Simulation summary

calcite-type SrCO₃ by SevenNet-l3i5+D3(BJ) (machine-learned potential) → volume 15 Å^3/atom; vs lab value: SrCO3 (Pnma): volume 12.95 Å³/atom (diffraction)
H2CdO2 in P-3m1, -1% biaxial strain in the (0001) plane by MACE-MPA-0+D3(BJ) (machine-learned potential) → volume 10 Å^3/atom; vs lab value: unstrained H2CdO2 (Cm): volume 9.85 Å³/atom (diffraction)
cubic SrTiO₃ in No. 221 by MS2 → volume 12 Å^3/atom; vs lab value: volume 11.91 Å³/atom (diffraction)
Cs₄CdPb₃Br₁₂ in No. 229, (001) biaxial strain, ε = +1.2% by PET-OMat-S+D3(BJ) (machine-learned potential) → volume 40 Å^3/atom
GaAlP₂ in No. 46 by MACE-MPA-0 (machine-learned potential) → volume 21 Å^3/atom
FeGeSi in No. 65, (001) biaxial strain, ε = -3% by PET-OMat-S (machine-learned potential) → volume 13 Å^3/atom
In₉Al₂GaTe₃Se₉ in No. 157, (0001) biaxial strain, ε = +1% by PBE+D3(BJ) → volume 30 Å^3/atom
Tl₂Ga₂SeTe₃ in No. 42, under uniaxial strain of +1.5% in the [100] direction by DFT-LDA → volume 28 Å^3/atom